At the MS2 level, Ge4SSe2Te (Pm) (remark: doubtful: it includes the strain energy of another functional's geometry) shows a ΔHf of -0.1 eV atom⁻¹.
According to PET-OMat-S (machine-learned potential), Ag6ZnSi (Pmm2) has an average volume per atom of 17 Å³/atom.
According to PET-MAD-S 1.6 (machine-learned potential), Ag3Bi2PSe6 (P-3m1) has a modulus of rigidity (Hill average) of 21.61 GPa, a VRH Young's modulus of 58.00 GPa, an elastic stiffness c11 of 99.26 GPa, an elastic stiffness c12 of 44.52 GPa, an elastic stiffness c13 of 47.53 GPa and an elastic stiffness c33 of 77.32 GPa.
At the PBEsol+U level, TaRu2IrO8 (Imm2) (pressurized to 10 GPa) shows an average DOS within approximately ±0.4 eV of the Fermi level of 0.473 states/eV per atom.
At the GGA-PBE level, MnFeCo3Ni3 (P-4m2) (+2% biaxial strain in (001), no Poisson relaxation) shows a magnetic moment of 1.5 μ_B/atom.
At the CHGNet 0.3.0 (machine-learned potential) level, 14H-SiC ((10-10) in-plane biaxial strain of +1.5%) shows an average volume per atom of 11 Å³/atom. When unstrained SiC (P3m1) is measured, the volume is 10.35 Å³/atom (diffraction).
According to DFT-LDA, ZnAl2O4 spinel (Fd-3m) (remark: doubtful) has an orientationally averaged effective hole mass (harmonic average) of 0.907 m0.
According to SevenNet-0+D3(BJ) (machine-learned potential), Al4TeSeS2 (P3m1) (remark: without LO-TO splitting) has a maximum zone-center phonon frequency (no LO-TO splitting) of 457 cm⁻¹.
According to GGA-PBEsol, ordered InAs0.75Sb0.25 (Cm) (uniaxial strain ∥ [100]: +1.6%) has an E(ε) − E(0) of 1.841 meV/atom and an axial stress under uniaxial loading (tensile positive) of 1.248 GPa.
According to PBEsol+U, TaVO5 (P2/m) has an average volume per atom of 11 Å³/atom. In experiments on TaVO5 (Pnma), the volume is 16.19 Å³/atom (diffraction).
According to GGA-PBEsol, ordered Ge0.25Si0.75O2 (Immm) (remark: without LO-TO splitting) has a maximum zone-center phonon frequency (no LO-TO splitting) of 904 cm⁻¹.
According to GGA-PBE, SnGeSiO6 (P2) (remark: doubtful) has an orientationally averaged effective hole mass (harmonic average) of 2.530 m0.
According to GGA-PBE, TaSbO5 (I4mm) (pressurized to 20 GPa) has an electron band mass of 1.04 m0.
According to rSCAN, ordered Hf0.5Zr0.5As2 (Pmn2_1) ((100) in-plane biaxial strain of +3%) has an average DOS within approximately ±0.4 eV of the Fermi level of 0.155 states/eV per atom.
According to DFT-LDA, Rb2CsScF6 (I4/m) ((110) in-plane biaxial strain of -2.4%) has an E(ε) − E(0) of 5.966 meV/atom and a mean in-plane stress σ∥ (positive = tensile) of -2.201 GPa.
At the PET-OMat-S+D3(BJ) (machine-learned potential) level, HgZnTe2 (R3m) (-1% biaxial strain in the (11-20) plane) shows an E(ε) − E(0) of 1.451 meV/atom and a mean in-plane stress σ∥ (positive = tensile) of -0.741 GPa.
According to GGA-PBEsol, GaBAsSb (P3m1) has an average volume per atom of 20 Å³/atom.
At the PBE+U level, BaGdAgTe3 (Cmcm) shows an average volume per atom of 33 Å³/atom.
At the PBE+D3(BJ) level, WMoS2Te2 (P-6m2) (under +1.5% shear between [11-20] and [0001]) (remark: without LO-TO splitting) shows a maximum zone-center phonon frequency (no LO-TO splitting) of 404 cm⁻¹.
According to PBE+D3(BJ), InAlO3 (Cm) (remark: doubtful: it includes the strain energy of another functional's geometry) has a ΔHf of -2.2 eV atom⁻¹.
According to GGA-PBE, CuGaS2 (P3m1) has an average volume per atom of 19 Å³/atom. When CuGaS2 (I-42d) is measured, the volume is 18.72 Å³/atom (diffraction).
According to optB88-vdW, ZrSSe (P-3m1) has a bulk elastic modulus of 36 GPa.
At the MACE-MPA-0 (machine-learned potential) level, Ba2TiRuO6 (C2/m) shows a ΔHf of -2.4 eV atom⁻¹.
At the GGA-PBEsol level, Li8S3O (Pm-3m) ((001) in-plane biaxial strain of +0.75%) shows an electron band mass of 0.46 m0.